At the r2SCAN0 level, CaAl2As2 (R-3m) shows a calculated bandgap energy of 1.55 eV.

According to HSE12s, As1 Ga1 In1 N1 (R3m) has a calculated bandgap energy of 0.00 eV.

At the WC level, As1 Ga2 N1 (R3m) shows a calculated bandgap energy of 0.00 eV.

According to HSEsol, t-lanthanum vanadate has a calculated bandgap energy of 4.47 eV. Experiment gives LaVO4 (P21/c) an optical gap of 3.4 eV (roughly, from a Tauc plot that assumes an indirect gap, at room temperature, by diffuse reflectance, on a polycrystal).

At the HLE17 level, Al3 P1 Sb2 (P3m1) (under an applied pressure of 4.5 GPa) shows a calculated bandgap energy of 1.03 eV.

According to DD-r2SCANH, Ag1 Ba2 O4 Y1 (P4/mmm) has a calculated bandgap energy of 3.94 eV.

According to DSH, Ga2 N5 P1 Si2 Sr2 (P1) (using the Sr2Al2Si2PN5 cell parameters) has a calculated bandgap energy of 4.10 eV.

According to hybrid DFT (HSE06), C2 Si1 Ti1 (Pmn21) has a calculated bandgap energy of 1.78 eV.

At the hybrid DFT (HSE06) level, Rb2TlTaSe4 (I-42m) shows a calculated bandgap energy of 3.03 eV.

According to HSE03, Al1 Ni2 Pd1 (P4/mmm) has a calculated bandgap energy of 0.00 eV.

According to M06-SX, As1 Cs4 I1 (R-3m) (remark: doubtful: the gap is so narrow that the bands may be crossed or inverted) has a calculated bandgap energy of 0.09 eV.

At the hybrid DFT (HSE06) level, Mo2 Ni1 Pt1 (I4/mmm) shows a calculated bandgap energy of 0.00 eV.

According to HLE17, B2 cesium iodide (under an applied pressure of 2 GPa) has a calculated bandgap energy of 5.21 eV. Experimentally, CsI (Pm-3m) at ambient pressure has a band gap of 6.1 eV (300 K, Tl-activated scintillator).

According to DFT-PBEsol, Al2 As1 O8 P1 (Cmmm) has a calculated bandgap energy of 1.81 eV.

At the DFT (r2SCAN) level, Heusler ZrNi2In (Fm-3m) shows a calculated bandgap energy of 0.00 eV.

According to hybrid DFT (HSE06), As1 Cu3 Se4 (P-43m) (under an applied pressure of 0.5 GPa) has a calculated bandgap energy of 0.00 eV. Experiment gives As1 Cu3 Se4 (I-42m) at ambient pressure a band gap of 0.88 eV (298 K).

At the r2SCAN-L level, Cd3 Hg1 S4 Sn4 (Cm) (-1% [001] uniaxial strain) shows a calculated bandgap energy of 0.00 eV.

At the DFT (r2SCAN) level, aluminum niobate (P2/c) shows a calculated bandgap energy of 3.70 eV.

According to DFT (LDA), L10 VIr (P4/mmm) (under +3.6% shear between [110] and [001]) has a calculated bandgap energy of 0.00 eV.

According to hybrid DFT (HSE06), Mo2 Ta1 (Cmcm) has a calculated bandgap energy of 0.00 eV.

At the HISS level, Cs2PtCl2Br2 (Pmm2) (-2% biaxial strain in the (001) plane) shows a calculated bandgap energy of 4.10 eV.

According to DFT (r2SCAN), Ga1 In3 Mg2 O8 (R-3m) (under biaxial strain of -1.2% in the (11-20) plane) has a calculated bandgap energy of 2.74 eV.

According to DFT (r2SCAN), Al2 Cd2 O5 (Ima2) (using the Ca2Al2O5 cell parameters) has a calculated bandgap energy of 1.45 eV.

According to LDA (VWN), Cd1 Pd1 (Pmma) has a calculated bandgap energy of 0.00 eV.

According to GLLB-SC, strontium trisulfide (Aea2) (using the BaS3 cell parameters) has a calculated bandgap energy of 2.57 eV.

According to hybrid DFT (HSE06), Ge6 Ta1 Zr2 (C222) has a calculated bandgap energy of 0.00 eV.

At the CAM-B3LYP level, Cu2InBS4 (I-4) shows a calculated bandgap energy of 5.27 eV.

At the OFR2 level, Ag4 V3 (P6/mmm) shows a calculated bandgap energy of 0.00 eV.

At the GW (G₀W₀@PBE) level, Be2 Se3 Te1 Zn2 (Pm) shows a calculated bandgap energy of 2.53 eV.

According to DFT-PBEsol, Y6Pd2LiHg3 (I4mm) has a calculated bandgap energy of 0.00 eV.

At the hybrid DFT (HSE06) level, Ga1 Rh2 Zr1 (I4/mmm) shows a calculated bandgap energy of 0.00 eV.

According to DD-r2SCANH, Ga3AlN4 (P3m1) has a calculated bandgap energy of 4.13 eV. As measured, Al0.25Ga0.75N (alloy) has an optical gap of 4.2 eV (film, nanostructure, 10 K, approximate absorption edge, waveguide layer in GaN quantum dot heterostructure, photoluminescence excitation).